Q: What does PET-OMat-S (machine-learned potential) give for Sn₃Si₅ (R3m, #160) (under biaxial strain of +1% in the (0001) plane)?
A: The volume is 26.3 Å³ per atom.

Q: What does LDA give for VNbO₅ (Pm, #6) (remark: doubtful: it includes the strain energy of another functional's geometry)?
A: The formation energy is -2.73 eV per atom.

Q: What does WC give for Ga₂AlSb₃ (Imm2, #44)?
A: The calculated smallest direct gap is 0.398 eV.

Q: What does PET-OMat-S (machine-learned potential) give for MgFeF4 (Cmmm)?
A: The bulk modulus is 92 GPa.

Q: What does PET-OMat-S (machine-learned potential) give for CrSi₂ (I4/mmm, #139)?
A: The volume is 12.0 Å³ per atom.
When CrSi2 (P6422) is measured, the volume is 12.02 Å³/atom (diffraction).

Q: What does PBEsol give for RuCo₃PdSi₁₀ (Cm, #8) (pressure: 12 GPa)?
A: The calculated band gap is 0.00 eV.

Task: estimate the revPBE result for ScGaN₂ (P3m1, #156) (+2% (112̄0) biaxial strain, out-of-plane dimension fixed).
Answer: calculated band gap 1.93 eV

Q: What does SevenNet-l3i5 (machine-learned potential) give for MnCd (Pm3̄m, #221)?
A: The volume is 17.7 Å³ per atom.

Task: estimate the LDA result for TaPF (P3m1, #156) (-1% axial strain in the [11̄00] direction).
Answer: volume 15.4 Å³ per atom

Task: estimate the r²SCAN result for HfSnSi₂O₈ (I4̄m2, #119).
Answer: hole mass (harmonic mean over directions) 2.274 m_e

Q: What does PBE+D3 give for Li₂SnN₂ (P3̄m1, #164) (+1.5% uniaxial deformation along [0001], cell otherwise fixed)?
A: The energy relative to the unstrained cell is 1.337 meV/atom and the uniaxial stress, positive in tension is 2.732 GPa.

Q: What does HSEsol give for Tl2MgZnH6 (Fm-3m) (remark: doubtful: the step to a band edge, which was taken from another method's bands, may not hold here)?
A: The calculated smallest direct gap is 1.606 eV.

Task: estimate the r²SCAN result for L10 NiCu (remark: doubtful).
Answer: density of states within about 0.2 eV of the Fermi level 1.044 states/eV per atom

Task: estimate the r²SCAN result for KLiNb₂O₆ (R3m, #160) (under biaxial strain of +1.6% in the (0001) plane) (remark: doubtful).
Answer: hole mass (harmonic mean over directions) 2.193 m_e

Task: estimate the PET-MAD-S 1.6+D3(BJ) (machine-learned potential) result for Rb₂TaNbS₆ (Fm3̄m, #225).
Answer: bulk modulus 83 GPa

Q: What does r²SCAN give for TaW (Cmmm, #65) (-1.5% axial strain in the [010] direction)?
A: The volume is 16.8 Å³ per atom.

Q: What does PBEsol give for alpha-cristobalite SiO2 (P41212) (+1.5% shear strain between [110] and [001])?
A: The energy relative to the unstrained cell is 0.733 meV/atom and the shear stress is 1.058 GPa.

Q: What does WC give for YHg (Pm3̄m, #221)?
A: The mean Fermi velocity is 3.327 10⁵ m/s.

Q: What does GLLB-SC give for Hg₂ZnTe₃ (C2, #5) (under biaxial strain of +2% in the (001) plane)?
A: The mean electron effective mass is 0.31 electron masses.

Q: What does PET-OMat-S (machine-learned potential) give for PbZrO₃ (Amm2, #38) (+2% axial strain in the [010] direction)?
A: The energy relative to the unstrained cell is 3.149 meV/atom and the uniaxial stress, positive in tension is 3.339 GPa.

Q: What does PBE+D3(BJ) give for ZnTe?
A: The energy relative to the wurtzite structure is -7.25 meV/atom.

Task: estimate the GW (G₀W₀@PBE) result for ZnHF (F4̄3m, #216).
Answer: calculated band gap 3.22 eV

Q: What does PBEsol give for CsPbBrI2 perovskite (P4/mmm)?
A: The calculated band gap is 1.14 eV.

Q: What does LDA give for FeO (P42/mmc) (remark: not the ground state)?
A: The net magnetic moment is 1.08 μB per atom.

Q: What does revPBE give for Ti₃NiSi₈ (Cmmm, #65)?
A: The formation energy is -0.24 eV per atom.

Q: What does PBEsol give for δ-AuSn (P63/mmc) (-4.5% biaxial strain in the (11-20) plane)?
A: The volume is 21.8 Å³ per atom.
Measurements on unstrained AuSn (P63/mmc) find a volume of 22.35 Å³/atom (diffraction).

Q: What does LDA give for a nanosheet of PbTiBr₆?
A: The electron affinity is 5.37 eV.

Task: estimate the MACE-MPA-0 (machine-learned potential) result for NaIn₃ (Pm3̄m, #221).
Answer: volume 26.2 Å³ per atom

Task: estimate the r²SCAN result for Nb₃Mo₃AgAl (Pmm2, #25) (+2.4% uniaxial deformation along [010], cell otherwise fixed).
Answer: mean distance to the nearest neighbour 2.569 Å, shortest distance from Mo to its first shell of neighbours 2.438 Å and longest distance from Mo to its first shell of neighbours 3.186 Å

Task: estimate the HSEsol result for a sheet of Sb2Br2ClI3.
Answer: calculated band gap 3.01 eV

Task: estimate the MACE-MPA-0 (machine-learned potential) result for GeTeS4 (Cmmm).
Answer: volume 23.1 Å³ per atom

Task: estimate the PBEsol result for Ru₄Cu₃Al₃ (C2/m, #12) (under biaxial strain of -1.5% in the (001) plane).
Answer: calculated band gap 0.00 eV